{"formula": "CdI2-type SiS2", "case": "+0.75% uniaxial strain along [11-20]", "experimental value": "unstrained SiS2 (I-42d): volume = 21.34 Å³/atom (diffraction)", "xc": "r²SCAN+D3(BJ)", "volume per atom [Å³ per atom]": 18.1}
{"formula": "Sr2Ru4Si3Ge", "sg": "Amm2", "case": "at 10 GPa", "xc": "HSE06", "volume per atom [Å³ per atom]": 16.7}
{"formula": "KLi2BN2", "sg": "I4/mmm", "xc": "r2SCAN", "volume per atom [Å³ per atom]": 11.6}
{"formula": "tetragonal Ca2K3F7", "sg": "I4/mmm, no. 139", "xc": "r²SCAN+D3(BJ)-ATM", "conduction-band effective mass [m₀]": 0.59}
{"formula": "monoclinic Ag2ThSr2S5", "sg": "C2/m, no. 12", "xc": "SG4", "conduction-band effective mass [m₀]": 0.52}
{"formula": "tetragonal Sc2PSe", "sg": "P4/mmm, no. 123", "xc": "r2SCAN", "E_f [eV atom⁻¹]": -1.80}
{"formula": "cubic CmNi2", "sg": "Fd-3m, no. 227", "xc": "PBEsol", "remark": "not the ground state; without LO-TO splitting", "top zone-centre optical mode [cm-1]": 277}
{"formula": "Ca3Pd2", "sg": "Immm", "xc": "r2SCAN", "mean density of states in a window of roughly ±0.2 eV centred on EF [states/eV per atom]": 0.450, "directionally averaged bare plasma frequency [eV]": 3.944, "orientation-averaged ρλ product [10⁻¹⁶ Ω m²]": 19.50}
{"formula": "tetragonal AuTa8", "sg": "I4/mmm, no. 139", "xc": "PBEsol", "lowest zone-center optical phonon frequency (negative if imaginary) [cm-1]": 83.48}
{"formula": "tetragonal Hg2GeTe4", "sg": "I-4, no. 82", "case": "+2.25% shear strain between [001] and [100]", "xc": "PBEsol", "remark": "without LO-TO splitting", "top zone-centre optical mode [cm-1]": 226}
{"formula": "trigonal Hg5ZnSe4Te2", "sg": "P3m1, no. 156", "xc": "PBEsol", "remark": "without LO-TO splitting", "top zone-centre optical mode [cm-1]": 180}
{"formula": "monoclinic In2Si2O7", "sg": "C2/m, no. 12", "case": "+2% uniaxial strain along [001]", "xc": "DD-PBE0", "calculated Eg (direct) [eV]": 6.179}
{"formula": "rhombohedral GaIn3P3As", "sg": "R3m, no. 160", "xc": "SevenNet-0 (machine-learned potential)", "lowest zone-center optical phonon frequency (negative if imaginary) [cm-1]": 36.15}
{"formula": "rhombohedral MnS2", "sg": "R-3m, no. 166", "xc": "HSE06", "magnetic moment per atom [Bohr magnetons per atom]": 1.00}
{"formula": "Al3As2Sb", "sg": "Cmc21", "xc": "PBEsol", "remark": "doubtful", "orientationally averaged electronic relative permittivity εr,∞": 10.47, "κl,avg (300 K) [W m⁻¹ K⁻¹]": 24.45, "average κL at room temperature (isotopically pure) [W m⁻¹ K⁻¹]": 24.69, "long-wavelength refractive index n∞ averaged over polarisation directions": 3.236}
{"formula": "zinc-blende MnTe", "xc": "SCAN", "magnetic moment per atom [Bohr magnetons per atom]": 2.50}